PET-OMat-S+D3(BJ) (machine-learned potential) predicts that Cu₃TaTe₃Se (R3m) has a bulk modulus of 35 GPa.

r2SCAN+rVV10 predicts that a nanosheet of GeBi₂Te₄ (R3m) (2-layer) (remark: doubtful) has an electron affinity of 5.41 eV.

PET-OMAD-S+D3(BJ) (machine-learned potential) gives ordered BiSbS₁.₅Te₁.₅ (Cm) a volume of 26.2 Å³ per atom.

HSE06@PBE gives the (112̄0) surface plane of ordered Mg₀.₅Cd₀.₅S (P3m1) (4.1 Å thick layer) an electron affinity of 3.26 eV.

GLLB-SC predicts that a nanosheet of WSSe (R3m) (1-layer) has a computed smallest direct gap of 2.441 eV. When WSSe (alloy, P63/mmc) is measured, the optical gap is 1.77 eV (1 layer, micro-photoluminescence peak).

r2SCAN meta-GGA gives hexagonal TaB₂ a density of states within about 0.4 eV of the Fermi level of 0.301 states/eV per atom.

DFT (PBE) predicts that the (100) surface plane of Ni₃Fe (I4/mmm) (3.5 Å thick layer) has a density of states within about 0.2 eV of the Fermi level of 1.273 states/eV per atom, a spin polarisation near the Fermi level of -69.44 % and a largest spin moment on one atom of 3.012 μB.

rev-vdW-DF2 predicts that a neutral vacant Te site (site 3 of 4) in ordered W₀.₅Mo₀.₅SeTe (P3m1) (vs. pure elements, 36 atoms/cell) has a formation energy of 2.12 eV.

HSE06@PBE predicts that the (110) surface plane of sphalerite-type CdTe (11.4 Å thick layer) has a computed band gap of 2.04 eV. Measurements on bulk CdTe (F-43m) find a band gap of 1.44 eV (298 K).

DFT (PBE) predicts that a neutral Al vacancy in AlWRu (P3m1) (27-atom cell) has a density of states within about 0.4 eV of the Fermi level of 0.608 states/eV per atom.

AM05 predicts that a neutral vacant O site (5-fold site) in K₃NbO₈ (I4̄2m) (vs. pure elements, 24 atoms/cell) (remark: doubtful: it includes the strain energy of another functional's geometry) has a formation energy of -0.03 eV.

DFT (PBEsol) predicts that the (110) surface plane of ZrNF (F4̄3m) (9.1 Å thick layer) has a surface energy of 1.08 J/m².

r2SCAN meta-GGA predicts that the (112̄0) surface plane of PdAuCuSn₂ (P3m1) (8.9 Å thick layer) has a surface energy of 0.73 J/m².

DFT (PBEsol) predicts that the (100) surface plane of Si₂CGe (Pmn2₁) (5.0 Å thick layer) has a surface energy of 1.39 J/m².

HSE06@PBE gives SnSeS (Imma) a computed band gap of 1.07 eV. Experimentally, SnSeS (alloy, P-3m1) has a band gap of 1.59 eV (nanostructure, diffuse reflectance).

DFT (PBEsol) gives Ti₃Co₃Si₂Ge (P6̄) a volume of 12.8 Å³ per atom.

DFT (PBE) gives the (112̄0) surface plane of ordered Cs₀.₅Rb₀.₅Cl₀.₅I₀.₅ (R3m) (7.7 Å thick layer) a surface energy of 0.16 J/m².

HSE06+D3(BJ) gives ordered As₂Se₀.₅S₂.₅ (Cm) (remark: doubtful: it includes the strain energy of another functional's geometry) an energy of mixing from As2Se3 and As2S3 in the C2/m structure of 0.360 meV/atom.

DFT (PBEsol) gives HfTaMoNb₂C₅ (Imm2) (remark: doubtful: it includes the strain energy of another functional's geometry) an energy of mixing from HfTa2Nb2C5 and HfMo2Nb2C5 in the Imm2 structure of -1.728 meV/atom.

PET-OMat-S+D3(BJ) (machine-learned potential) predicts that ferroelectric LiTaO₃ (R3c) has a volume of 10.5 Å³ per atom. Experiment gives it a volume of 10.57 Å³/atom (293 K, diffraction).

PET-OMat-S+D3(BJ) (machine-learned potential) predicts that a Sb dopant on a Sn site in a sheet of ZrSn₂S₆ (1 in every 6 substituted) has a substitution energy of 0.85 eV.

r2SCAN meta-GGA gives P substituting for C (next to 3 Mo and 3 W) in W2MoC3 (P-6m2) (8.33% P) a lattice constant a of 2.946 Å, a lattice constant c of 8.605 Å, a mean distance from the doped site to its 6 nearest neighbours of 2.310 Å and a change in volume per atom of 3.312 %.

PBE+D3(BJ) gives SnCuO₂ (P4mm) a lattice constant a of 3.864 Å, a lattice constant c of 4.014 Å, a density of 5.935 g/cm³, a mean distance to the nearest neighbour of 2.037 Å and a mean spacing of the layers of 4.014 Å.

DFT (PBEsol) gives the (112̄0) surface plane of MgZn₂O₃ (P3m1) (6.5 Å thick layer) an ionization potential of 5.75 eV.

DFT (PBE) gives the (112̄0) surface plane of HgSnCO (R3m) (14.5 Å thick layer) a computed band gap of 0.23 eV.

DFT (PBEsol) predicts that a thin (111)-oriented layer of TiPt₃ (roughly 9 Å in thickness, outermost Pt sites occupied by Ni) has a mean distance to the nearest neighbour of 2.474 Å, a height between the outermost atoms of 6.340 Å and a distance from a replaced site to the nearest atom of the rest of the film of 2.382 Å.

DFT (PBEsol) predicts that the (112̄0) surface plane of AgAlTe₂ (P3m1) (4.4 Å thick layer) has a surface energy of 0.18 J/m².

r2SCAN meta-GGA gives a sheet of HfNI (R-3m) (2 layers) an electron affinity of 4.02 eV.

DFT-LDA predicts that the (010) surface plane of In₃PAsSb (Cm) (4.4 Å thick layer) (remark: doubtful: it includes the strain energy of another functional's geometry) has a surface energy of 0.51 J/m².

rev-vdW-DF2 gives neutral S on the Te site (site 4 of 6) in ordered MoS₀.₂₅Se₀.₂₅Te₁.₅ (P3m1) (supercell size: 36 atoms) a mean outward shift of the defect site's first shell of neighbours of -0.103 Å and a largest shift of a host atom of 0.103 Å.

DFT (PBE) gives a neutral vacant Hf site (site 2 of 2) in ordered Hf₀.₇₅Ti₀.₂₅C (R3̄m) (vs. pure elements, 32 atoms/cell) a formation energy of 9.43 eV.

DFT-LDA gives a thin (100)-oriented layer of RuO₂ (roughly 9 Å in thickness, outermost O sites occupied by S) a work function of 5.65 eV.